Simulation summary

According to SevenNet-0 (machine-learned potential), CaAuBi [P63/mmc] has an elastic stiffness coefficient c44 of 10.08 GPa, a Poisson's ratio (Voigt–Reuss–Hill average) of 0.406, an isotropic aggregate VP of 2.610 km s⁻¹, an isotropic aggregate VS of 1.038 km s⁻¹ and a Debye temperature from elastic constants of 115.1 K. At the r2SCAN meta-GGA level, Li2Si3O7 (lithium trisilicate) [Pbcm] (+1.6% uniaxial strain along [100]) (remark: doubtful) shows a hole effective mass mh* harmonically averaged over directions of 4.401 m₀. According to GGA-PBEsol, Pb5ZnS2Te4 [Cm] has a heat of formation of -0.32 eV per atom. Experiment gives Ir (Fm-3m) a bulk modulus of 355 GPa. At the r2SCAN meta-GGA level, Ir (iridium) shows a bulk elastic modulus of 378 GPa. At the Stillinger-Weber (force field) level, ordered Cd0.4Zn0.6Se0.6Te0.4 [R3m] (at 1.5 GPa) shows a V/N of 26.2 Å³ per atom. According to HSE06 hybrid DFT, FePdS2 (iron palladium sulfide) [P-6m2] (at 16 GPa) has a theoretical band-gap energy of 0.00 eV. At the GGA-PBEsol level, Zr6RuCd2 [P-62m] shows a softest optical mode frequency at q = 0 (negative if unstable) of 61.54 cm⁻¹. At the rev-vdW-DF2 level, NbSn2PtTe8 (niobium tin platinum telluride) [P2/m] shows a V/N of 29.4 Å³ per atom. According to EV93, ordered La2Si0.5Ge0.5Br2 [P2/m] (+1.2% shear strain between [100] and [010]) (remark: doubtful) has a conduction-band effective mass of 0.48 m₀. According to HSE06 hybrid DFT, Fe6C3N2 [R-3m] (remark: doubtful: a missing or small moment may come from starting with too little spin, or none) has a density of states N(E) averaged over approximately EF ± 0.4 eV of 0.256 states/eV per atom. At the PBE+U level, Na2Ni2TeO6 [C2/m] shows a V/N of 12.1 Å³ per atom. At the HSE12 level, MgCd3S4 [P-4m2] shows a theoretical band-gap energy of 2.89 eV. According to GGA-PBEsol, CaCrO2 (calcium chromium oxide) [P4/mmm] (remark: not the ground state) has a reflectance (589 nm) of 25.00 %, a n(589 nm) of 1.340, a k (589 nm) of 1.293, a n(193 nm) of 1.972 and a k (193 nm) of 1.007. At the r2SCAN meta-GGA level, Ca4RuO6 (calcium ruthenium oxide) [R-3c] (-1.6% uniaxial strain along [0001]) shows a lattice parameter a of 9.420 angstrom, a cell length c of 10.91 angstrom, a density ρ of 4.245 g cm⁻³, a mean nearest-neighbour (NN) spacing of 2.140 angstrom, a shortest bond length from O to its first coordination sphere of 2.014 angstrom and a first-shell O bond distance (max.) of 2.014 angstrom. At the WC level, Mo2CrPdN [P4/mmm] shows a theoretical band-gap energy of 0.00 eV. In the lab, unstrained CdTe (F-43m) shows a volume of 34.01 Å³/atom (diffraction). At the HSE06 hybrid DFT level, rock-salt cadmium(II) telluride [Fm-3m] (-1.5% biaxial strain in the (111) plane) shows a V/N of 27.6 Å³ per atom.